## Ba3SrCuO5 in Cmcm, No. 63
r2SCAN results
energy above competing phases: 36 meV/atom

## Lu2OCl in P-3m1, No. 164
r2SCAN+rVV10 results
density: 7.68 g/cm³
cohesive energy: 5.68 eV/atom

## RbMnFeS3 in Ama2
r2SCAN results
volume: 25.0 Å³/atom

## Cr3Re in Pm-3n, No. 223
PBE results
shear modulus: 114 GPa
Young's modulus: 301 GPa

## LiIn in Fd-3m, No. 227
the RPA on formation and cohesion (on PBEsol's orbitals) results
cohesive energy by the RPA: 2.21 eV per atom

## Mn2NiAl in P4mm, No. 99
r2SCAN+rVV10 results
density: 6.28 g/cm³
energy above competing phases: 21 meV/atom
cohesive energy: 4.21 eV/atom
states at Fermi level: 0.50 per eV per atom

## ZnCoF6 in R-3, No. 148, element: Li
r2SCAN+U results
computed band gap once filled with Li: 2.03 eV

## TlSc2F7 in C2/m, No. 12
r2SCAN+rVV10 results
magnetic moment: 0.00 μB/atom

## YRhTe in F-43m
r2SCAN results
bulk modulus: 106 GPa

## GdBC in Cmmm, No. 65
r2SCAN results
formation energy: -0.06 eV/atom

## LiCrGe2O6 in C2/c, No. 15
r2SCAN results
volume: 11.1 Å³/atom
observed: LiCrGe2O6 (P21/c): volume = 10.79 Å³/atom (295 K, diffraction)

## SiPN3 in P21, No. 4
AFQMC on cohesion (against r2SCAN) results
correction by AFQMC to the cohesive energy: 0.05 eV per atom

## Ta3SI7 in P3m1
DD-r2SCANH with spin-orbit coupling results
computed band gap: 1.38 eV

## ReNF in P21/c, No. 14
r2SCAN results
formation energy: -0.96 eV/atom

## rhombohedral lanthanum oxyfluoride
HSE06 results
computed least direct gap: 5.86 eV

## CsNaHfF6 in Amm2, No. 38
HSE06 results
magnetic moment: 0.00 μB/atom